Calculated properties

Q: What does PBE+D3(BJ) give for a sheet of ZrSeTe (P3m1) (5 layers) (remark: doubtful)?
A: The work function is 4.9 eV.

Task: estimate the DFT-PBE result for an In_Zn center in Y₂PtZn (No. 123) (1 in 8).
Answer: length of lattice vector a 3.563 Å, unit-cell parameter c 7.059 Å, average distance from the dopant site to its 14 nearest neighbors 3.334 Å and lattice volume change on a per-atom basis 1.202 %

Task: estimate the r2SCAN+rVV10 result for a neutral In vacancy (next to 5 Au and 8 In) in AuIn2 (P4/nmm) (24-atom cell, In-rich) (remark: doubtful: it includes the strain energy of another functional's geometry).
Answer: E_f 0.9 eV

Q: What does PET-OMat-S (machine-learned potential) give for Ti₃HfCN₃ (No. 160)?
A: The formation energy from the elements is -1.6 eV per atom.

Task: estimate the DFT (LDA) result for the GeSiO₄(100) surface (No. 65) (6.1 Å film).
Answer: E_vac − E_VBM 8.5 eV

Q: What does PBE+D3(BJ) give for Bi₄SbAs₃Se₆Te₆ (No. 6)?
A: The mean atomic volume is 28 A^3/atom.

Task: estimate the DFT-PBEsol result for FeSi-type ruthenium monosilicide (No. 198).
Answer: length of lattice vector a 4.688 Å, crystallographic density Dx 8.325 g/cm^3, mean distance to the closest neighbouring atom 2.378 Å and shortest interatomic distance 2.378 Å
In the lab, RuSi (P213) shows a = 4.706 Å and a density of 8.3 g/cm³ (cubic, T^4).

Task: estimate the DFT-PBEsol result for Pb2MoWO8 (I-4).
Answer: mh* (harmonic average over directions) 1.349 m₀ and enthalpy of mixing ΔH_mix from the I41/a end members PbWO₄ and PbMoO₄ 0.266 meV per atom

Task: estimate the DFT-PBE result for the ZrTiSi₂(010) surface (No. 11) (7.4 Å film) (remark: doubtful: it includes the strain energy of another functional's geometry).
Answer: specific surface energy 1.8 J m-2

Task: estimate the DFT (r2SCAN) result for a V_Al⁰ center in Sc₃Al₂N₅ (No. 12) (30-atom cell) (remark: doubtful: the moment doesn't fit the electron count, so bands are partly filled on this k-mesh).
Answer: net magnetic moment of the simulation cell (spin only) 1.758 Bohr magnetons and maximum site-projected spin moment 0.337 Bohr magnetons

Q: What does DFT (LDA) give for the TiAl₂(100) surface (No. 65) (5.9 Å film)?
A: The average DOS within approximately ±0.2 eV of the Fermi level is 0.713 states/eV per atom.

Q: What does r2SCAN+rVV10 give for a Sc_Mo center in MoTaTe₄ (No. 187) (1 in 4) (remark: doubtful: the cells may differ in a second way, such as a distortion that only some of them made, so their differences needn't come from the stated change)?
A: The average DOS within approximately ±0.4 eV of the Fermi level is 0.654 states/eV per atom.

Q: What does DFT-PBE give for a C_N center (site 3 of 8) in Ge₂Sn₃SiN₈ (No. 6) (12.5% C)?
A: The net magnetic moment of the simulation cell (spin only) is 1 Bohr magnetons and the maximum site-projected spin moment is 0.377 Bohr magnetons.

Task: estimate the PBE+D3(BJ) result for Na2LiAg2F5 (Imm2) (remark: doubtful: it includes the strain energy of another functional's geometry).
Answer: formation energy from the elements -2.0 eV per atom

Q: What does DFT-PBEsol give for a neutral O vacancy (site 4 of 5) in CdZn4O5 (Cm) (30-atom cell)?
A: The average outward movement of the atoms coordinating the defect site is -0.173 Å and the maximum displacement of a host atom from its unrelaxed position is 0.303 Å.

Task: estimate the DFT-PBE result for the CdCuGe(010) surface (No. 46) (9.5 Å film).
Answer: average DOS within approximately ±0.2 eV of the Fermi level 0.388 states/eV per atom

Task: estimate the PET-OMat-S (machine-learned potential) result for the SnGeO₄(100) surface (No. 31) (9.3 Å film).
Answer: specific surface energy 1.5 J m-2

Task: estimate the PBE+D3 result for wurtzite ZnTe (P63mc).
Answer: theoretical electronic band gap 1.3 eV
When ZnTe (P63mc) is measured, the band gap is 2.3 eV (nanostructure, micro-photoluminescence of single nanowires at room temperature).

Task: estimate the PET-OMat-S (machine-learned potential) result for the (11-20) surface of FeNiAs4 (R-3m) (8.2 Å film).
Answer: specific surface energy 0.6 J m-2

Task: estimate the MACE-MPA-0 (machine-learned potential) result for the CaNi₂Si₂(100) surface (No. 139) (7.9 Å film).
Answer: specific surface energy 1.3 J m-2

Task: estimate the DFT (r2SCAN) result for the CaMnBi₂(100) surface (No. 129) (6.8 Å film) (remark: not the ground state; doubtful).
Answer: work function 3.8 eV

Task: estimate the r2SCAN+rVV10 result for MgSn₃O₄ (No. 25) (remark: doubtful: it includes the strain energy of another functional's geometry).
Answer: formation energy from the elements -1.7 eV per atom

Q: What does DFT (r2SCAN) give for the TiCrP(101̄0) surface (No. 189) (16.6 Å film) (remark: doubtful: it includes the strain energy of another functional's geometry)?
A: The specific surface energy is 2.7 J m-2.

Task: estimate the vdW-DF-cx result for a V_Si⁰ center (site 1 of 9) in GeSi₃ (No. 8) (36-atom cell) (remark: doubtful).
Answer: net magnetic moment of the simulation cell (spin only) 0.458 Bohr magnetons and maximum site-projected spin moment 0.097 Bohr magnetons

Task: estimate the vdW-DF2 result for a Pd_Co center in CoCuSi₂ (No. 26) (1 in 8) (remark: doubtful: it includes the strain energy of another functional's geometry).
Answer: substitution energy 0.5 eV

Task: estimate the PBE+D3(BJ) result for a N_S center (site 1 of 3) in Sn₂PtS₆ (No. 164) (1 in 24) (remark: doubtful).
Answer: net magnetic moment of the simulation cell (spin only) 0.996 Bohr magnetons

Q: What does SCAN give for Zr substituting for Ti in TiTaSi2 (P-6m2) (25% Zr)?
A: The average DOS within approximately ±0.4 eV of the Fermi level is 0.461 states/eV per atom.

Task: estimate the rigid-ion Morse (force field) result for TiGe2O6 (C222) (remark: doubtful: the cell and its end members may not have kept one structure).
Answer: enthalpy of mixing ΔH_mix from the P6222 end members TiO₂ and GeO₂ 0.887 meV per atom

Task: estimate the PBE0@PBE result for the (11-20) surface of MgSiN2 (P3m1) (6.2 Å film).
Answer: E_vac − E_VBM 6.3 eV

Task: estimate the DFT (r2SCAN) result for B₆PN₅ (No. 157) (remark: doubtful: it includes the strain energy of another functional's geometry).
Answer: enthalpy of mixing ΔH_mix from the P63mc end members BN and BP 339.9 meV per atom

Q: What does DFT (LDA) give for TaWMo (No. 42)?
A: The mean atomic volume is 16 A^3/atom.

Q: What does DFT (r2SCAN) give for an As_Se center in zincblende mercury selenide (1 in 16)?
A: The length of lattice vector a is 6.174 Å, the average distance from the dopant site to its 4 nearest neighbors is 2.552 Å and the lattice volume change on a per-atom basis is -0.472 %.